CaNi<sub>8</sub>In<sub>3</sub> [R3m] by r2SCAN meta-GGA → PDOS(E<sub>F</sub>) of calcium 3d orbitals per eV per atom of Ca 0.21, PDOS(E<sub>F</sub>) of nickel 3d orbitals per eV per atom of Ni 0.92, PDOS(E<sub>F</sub>) of indium 5s orbitals per eV per atom of In 0.23, PDOS(E<sub>F</sub>) of indium 5p orbitals per eV per atom of In 0.19
ZrPd<sub>9</sub>Bi<sub>2</sub> [P4/mmm] by r2SCAN meta-GGA → stiffness matrix element C<sub>11</sub> 201 GPa, stiffness matrix element C<sub>12</sub> 128 GPa, stiffness matrix element C<sub>13</sub> 127 GPa, stiffness matrix element C<sub>33</sub> 184 GPa, stiffness matrix element C<sub>44</sub> 42.7 GPa, stiffness matrix element C<sub>66</sub> 60.1 GPa
Rb<sub>3</sub>Sc<sub>2</sub>TiTe<sub>6</sub> [C2/m] by r2SCAN+rVV10 → E<sub>f</sub> -1.3 eV per atom
La<sub>3</sub>Rh<sub>2</sub>Pd<sub>2</sub>Sn<sub>4</sub> [Immm] by r2SCAN meta-GGA → electron occupation of the 5d subshell per lanthanum atom 2.0, occupied La 5d band center relative to the Fermi level -2.22 eV, electron occupation of the 4f subshell per lanthanum atom 0.2, occupied La 4f band center relative to the Fermi level -1.62 eV, electron occupation of the 4d subshell per rhodium atom 8.4, occupied Rh 4d band center relative to the Fermi level -2.54 eV
V<sub>3</sub>Te [Pm-3n] by r2SCAN meta-GGA → magnetization M 0.0 Bohr magnetons per atom
BaPt<sub>6</sub>B<sub>2</sub> [P6/mmm] by r2SCAN meta-GGA (remark: metallic, and in good metals electrons carry most of the heat) → Pugh's ductility index (B/G) 3.70, longitudinal speed of sound 3.95 km s⁻¹, transverse speed of sound 1.76 km s⁻¹, mean sound speed 1.99 km s⁻¹, Debye temp. 229 K, minimum lattice thermal conductivity 0.62 W/m·K
Mg<sub>3</sub>ZnO<sub>4</sub> [P-43m] by r2SCAN meta-GGA → mean atoms-in-molecules (AIM) basin volume for Mg 5.1 Å^3, mean atoms-in-molecules (AIM) basin volume for Zn 11.2 Å^3, mean atoms-in-molecules (AIM) basin volume for O 17.1 Å^3
Ba<sub>2</sub>LaGaSe<sub>5</sub> [P-1] by r2SCAN+rVV10 shifted to the HSE06 gap → long-wavelength refractive index 2.40, electronic contribution to the dielectric constant 5.77, refractive index at a wavelength of 589 nm 2.55, zero-frequency electronic birefringence Δn(0) 0.050, birefringence at a wavelength of 589 nm 0.062, threshold energy for direct absorption of 1 per micrometer 3.20 eV
ScCuAl [P-62m] by r2SCAN meta-GGA → calculated band-gap energy 0.0 eV
ScAu [Cmcm] by r2SCAN meta-GGA → electron occupation of the 3d subshell per scandium atom 1.9, occupied Sc 3d band center relative to the Fermi level -2.14 eV, electron occupation of the 5d subshell per gold atom 9.6, occupied Au 5d band center relative to the Fermi level -5.26 eV
FeNi [Cm] by r2SCAN meta-GGA → average volume per atom 11 Å³/atom; vs experiment: FeNi (P4/mmm): volume = 11.49 Å³/atom (diffraction)
Ba<sub>13</sub>Sn<sub>8</sub>Si<sub>6</sub>As<sub>22</sub> [I-42m] by r2SCAN+rVV10 → electron occupation of the 5p subshell per barium atom 6.0, occupied Ba 5p band center relative to the valence band maximum -13.60 eV, electron occupation of the 5s subshell per tin atom 1.7, occupied Sn 5s band center relative to the valence band maximum -6.37 eV, electron occupation of the 5p subshell per tin atom 2.4, electron occupation of the 3p subshell per silicon atom 2.5
KCeTiO<sub>4</sub> [P4/nmm] by r2SCAN+U → energy above the convex hull 0.0 meV per atom, crystallographic density D<sub>x</sub> 4.91 g/cm³
ZnIn<sub>14</sub>Sn [P4/mmm] by r2SCAN meta-GGA → spectral width of the hyperbolic regime 0.00 eV, average interband ε₂ between 800 and 2500 nm 45
Rb<sub>2</sub>LiCeI<sub>6</sub> [Fm-3m] by HSE06 hybrid DFT → calculated band-gap energy 4.0 eV
MgCu<sub>2</sub>Zn<sub>3</sub> [P6<sub>3</sub>/mmc] by r2SCAN meta-GGA → ε<sub>2</sub>^inter(3 eV) 10, ε<sub>2</sub>^inter(5 eV) 3.6
Ba<sub>2</sub>CoF<sub>6</sub> [C2/m] by HSE06 hybrid DFT → largest sphere-integrated Co moment magnitude 2.62 Bohr magnetons
AuSn<sub>2</sub>As [R-3m] by r2SCAN meta-GGA → electron occupation of the 4s subshell per arsenic atom 1.7, occupied As 4s band center relative to the Fermi level -10.76 eV, electron occupation of the 4p subshell per arsenic atom 3.5, occupied As 4p band center relative to the Fermi level -3.22 eV
CaCo3(CO3)4 [P1] by r2SCAN+U → modulus of rigidity (G) 38.4 GPa, Young modulus 104 GPa, Poisson's coefficient ν 0.36, crystallographic density D<sub>x</sub> 3.68 g/cm³, hydrostatic bulk modulus 113 GPa, Ranganathan–Ostoja-Starzewski anisotropy index 2.1
C<sub>4</sub>H<sub>12</sub>N<sub>18</sub>O<sub>4</sub>Zn [P2<sub>1</sub>/c] by r2SCAN+rVV10 shifted to the HSE06 gap → refractive index at 589 nm at 18° to the c axis 1.50, n(589 nm) at 36° from the a axis 1.86, refractive index for 589 nm light polarised parallel to the b-axis 1.90
UGeTe<sub>4</sub> [Cmc2<sub>1</sub>] by r2SCAN+rVV10 → largest sphere-integrated spin magnetisation 2.13 Bohr magnetons, stabilization energy of the best altermagnetic state over the best competing magnetic state -0.8 meV per magnetic atom
Tl2Bi2USe6 (thallium bismuth uranium selenide) [C2/m] by r2SCAN+rVV10 → electron effective mass m<sub>e</sub>* at 11° to [101] 5.6 m0, effective electron mass in the b direction 9.9 m0, electron effective mass m<sub>e</sub>* at 5° to [10−1] 14 m0
Ba4Pt2Cl [R-3m] by r2SCAN+rVV10 → average volume per atom 38 Å³/atom
CsAgZrSe<sub>2</sub>S [P2<sub>1</sub>/m] by r2SCAN+rVV10 → effective mass of electrons 0.89 m0
Rb2SrZn2Se4 [C2/m] by HSE06 hybrid DFT → calculated direct gap E<sub>g</sub>^dir 2.73 eV, calculated energy gap including spin-orbit interaction 2.62 eV
Nb<sub>3</sub>CTe<sub>3</sub> [P2<sub>1</sub>/m] by r2SCAN meta-GGA → mean net atomic charge of Nb from Bader analysis 1.31 e, mean net atomic charge of C from Bader analysis -1.91 e, mean net atomic charge of Te from Bader analysis -0.67 e
C<sub>8</sub>H<sub>16</sub>N<sub>2</sub>NiS<sub>2</sub> [C2/c] by r2SCAN+rVV10 → shortest H–C distance 1.09 Å, shortest N–C distance 1.48 Å, shortest C–S distance 1.84 Å, shortest N–Ni distance 1.92 Å
Y3Pd3Ag2 [P63/mcm] by r2SCAN meta-GGA → electron occupation of the 4d subshell per yttrium atom 1.9, occupied Y 4d band center relative to the Fermi level -2.20 eV, electron occupation of the 4d subshell per palladium atom 9.3, occupied Pd 4d band center relative to the Fermi level -3.27 eV, electron occupation of the 4d subshell per silver atom 9.8, occupied Ag 4d band center relative to the Fermi level -4.81 eV
Ca3Ag6In5 [Immm] by r2SCAN meta-GGA → PDOS(E<sub>F</sub>) of calcium 3d orbitals per eV per atom of Ca 0.38, PDOS(E<sub>F</sub>) of silver 4d orbitals per eV per atom of Ag 0.058, PDOS(E<sub>F</sub>) of indium 5s orbitals per eV per atom of In 0.061, PDOS(E<sub>F</sub>) of indium 5p orbitals per eV per atom of In 0.62
FrV(PO<sub>4</sub>)<sub>2</sub> [C2/m] by r2SCAN+U → principal EFG component V<sub>zz</sub> at the Fr site 7.09 ×10²¹ V/m², η<sub>Q</sub>(Fr) 0.75, principal EFG component V<sub>zz</sub> at the V site 2.32 ×10²¹ V/m², η<sub>Q</sub>(V) 0.87, abs(C<sub>Q</sub>) for V 2.92 MHz, highest V NQR frequency 0.575 MHz
K<sub>2</sub>(OH)Br [P2<sub>1</sub>/m] by r2SCAN+SOC → valence-band spin-splitting energy 0.00 meV, valence-band spin-splitting coefficient α 0.00 eV Å, spin splitting of the conduction band 0.00 meV, spin-splitting coefficient α<sub>CB</sub> 0.00 eV Å
KMnNpCl6 [P-31c] by r2SCAN+U+rVV10 shifted to the HSE06 gap → threshold energy for direct absorption of 1 per micrometer 3.90 eV, calculated E<sub>onset</sub> − E<sub>g</sub> 0.14 eV, threshold energy for direct absorption of 10 per micrometer 4.84 eV, α<sub>direct</sub> at λ = 589 nm 0.00 per μm, limiting efficiency of a 0.5-micrometre-thick solar cell based on the direct absorption spectrum 0.1 %